Simulation summary

Within r2SCAN+U shifted to the HSE06 gap, trigonal RbFeMo2O8 (P-3) is found to have a long-wavelength limit of the optical refractive index n∞ of 1.91, an electronic dielectric constant of 3.65, a n(589 nm) of 1.97, a long-wavelength refractive-index anisotropy of 0.017, an optical birefringence at 589 nm of 0.014 and a Vd of 21. In experiments on RbFeMo2O8 (P-3m1), the electronic permittivity is 4.01 (single crystal, in the basal plane, FTIR reflectivity).

Ti3Nb2Ge3 (P63/mcm) was studied in r2SCAN, where its ε2 at 0.5 eV excluding the intraband (Drude) term equals 55, its ε2 at 0.75 eV excluding the intraband (Drude) term equals 31, its ε2 at 1 eV excluding the intraband (Drude) term equals 36, its ε2 at 1.25 eV excluding the intraband (Drude) term equals 40, its ε2 at 1.5 eV excluding the intraband (Drude) term equals 30 and its ε2 at 2 eV excluding the intraband (Drude) term equals 21.

tetragonal Pb2RuO5 (I4mm) was studied in r2SCAN+rVV10 shifted to the HSE06 gap, where its real part of the refractive index at 589 nm with the electric field perpendicular to c equals 2.67 and its real part of the refractive index for E ∥ c at 589 nm equals 2.51.

Ir2InSi2 (I4/mmm) was studied in r2SCAN, where its per-atom electron population of the occupied Si(3p) states equals 2.6 and its barycentre of the filled part of the Si 3p band referenced to the Fermi energy equals -5.80 eV.

Within r2SCAN+U, monoclinic Cu2CoF6 (C2/m) is found to have an EFG tensor eigenvalue Vzz for Cu of -22.4 ×10²¹ V/m², an electric field gradient asymmetry η at the copper nucleus of 0.09, an absolute value of eQV_zz/h at the copper nucleus of 119 MHz, a highest Cu NQR frequency of 59.5 MHz, an EFG tensor eigenvalue Vzz for Co of 8.09 ×10²¹ V/m² and an electric field gradient asymmetry η at the cobalt nucleus of 0.16.

Within r2SCAN+rVV10, Cs3AuO2 (P21/c) is found to have an average net Bader charge per Cs atom of 0.78 e, an average net Bader charge per Au atom of 0.10 e and an average net Bader charge per O atom of -1.22 e.

Within r2SCAN, tetragonal MnCu4Au5 (P4/mmm) is found to have an electronic DOS at the Fermi energy of 0.30 per eV per atom.

tetragonal Ti2MoIr (P4/mmm) was studied in r2SCAN, where its hyperbolic spectral bandwidth Δ(ħω) equals 0.00 eV and its absorptive part ε2 of the interband dielectric function averaged from 800 to 2500 nm equals 33.

Cu3MgV4O14 (P1) was studied in r2SCAN, where its average electron effective mass equals 4.00 m0.

Within r2SCAN, orthorhombic Ni2Pt (Cmcm) is found to have a mean atoms-in-molecules (AIM) basin volume for Ni of 10.2 Å^3 and a mean atoms-in-molecules (AIM) basin volume for Pt of 16.5 Å^3.

Within r2SCAN, orthorhombic Y2Ir5Zn5 (Pmmm) is found to have a PDOS(EF) of yttrium 4d orbitals per eV per atom of Y of 0.60, a PDOS(EF) of iridium 5d orbitals per eV per atom of Ir of 0.69 and a PDOS(EF) of zinc 3d orbitals per eV per atom of Zn of 0.024.

monoclinic Ag2PdCr2S6 (C2/m) was studied in r2SCAN, where its max. atomic-sphere spin moment ms equals 2.66 μ_B.

orthorhombic MgNi2Ga5 (Immm) was studied in r2SCAN, where its lightness (L*) equals 82, its CIE 1976 a* coordinate equals 3, its b* coordinate in CIELAB colour space equals 5 and its C* (CIELAB color) equals 6.

Within r2SCAN+rVV10, triclinic VTe4I (P-1) is found to have an energy above the convex hull of 99 meV per atom, an energy of cohesion of 2.98 eV/atom, a theoretical density of 6.06 g/cm³ and a formation energy with SOC of -0.245 eV/atom.

monoclinic Rb2SrGeCl6 (P21/c) was studied in r2SCAN+rVV10, where its energy above the convex hull equals 56 meV per atom, its energy of cohesion equals 3.63 eV/atom and its theoretical density equals 2.99 g/cm³.

Within r2SCAN, Heusler Co2ZnGe is found to have a shortest Co–Ge distance of 2.46 Å and a shortest Co–Zn distance of 2.46 Å.

Within r2SCAN, Zr2AlB2 (Cmmm) is found to have an average net Bader charge per Zr atom of 1.37 e, an average net Bader charge per Al atom of -0.09 e and an average net Bader charge per B atom of -1.32 e.

monoclinic K3TlBr6 (P21/c) was studied in r2SCAN+rVV10, where its enthalpy of formation equals -1.4 eV/atom.

Within r2SCAN, La2RhZn5 (Cmcm) is found to have a bare conduction-electron plasma energy Ep of 3.10 eV, a minimum Drude plasma frequency over polarization directions of 2.34 eV, an energy of the lowest-lying plasmon of 12.49 eV, a plasmonic quality factor −ε1/ε2 at 633 nm of 0.54, a solar absorptance αs (opaque) of 33 % and a visible transmittance T_vis at a film thickness of 10 nm of 27 %.

BaSrBiMgO6 (F-43m) was studied in r2SCAN, where its absolute value of eQV_zz/h at the oxygen nucleus equals 3.92 MHz and its highest O NQR frequency equals 1.15 MHz.

Within r2SCAN, CaCo4P2 (P42/mnm) is found to have a ħω_p of 2.14 eV, a √⟨v_F²⟩ of 1.78 ×10⁵ m/s, a figure of merit ρ0λ of 21.9 ×10⁻¹⁶ Ω m², a minimum plasma energy ħω_p of 1.54 eV, a largest intraband plasma frequency of 3.00 eV and a product of resistivity and electron mean free path along the most favourable axis of 11.7 ×10⁻¹⁶ Ω m².

Within r2SCAN+U, trigonal Ba3Fe2InO8 (P-3m1) is found to have an antiferromagnetic transition temperature of 90 K, a T_MFA of 187 K, a Weiss temperature θW of 59 K, an energy span of the magnon dispersion of 41 meV and a spin-wave velocity along the fastest direction of 9.6 km/s.

Within r2SCAN, monoclinic Hf6Co2N (P21/c) is found to have a mean atoms-in-molecules (AIM) basin volume for Hf of 16.8 Å^3, a mean atoms-in-molecules (AIM) basin volume for Co of 21.5 Å^3 and a mean atoms-in-molecules (AIM) basin volume for N of 11.8 Å^3.

Within r2SCAN, tetragonal CaCu2O2 (I41/amd) is found to have a VB1–VB2 splitting of 0.00 eV.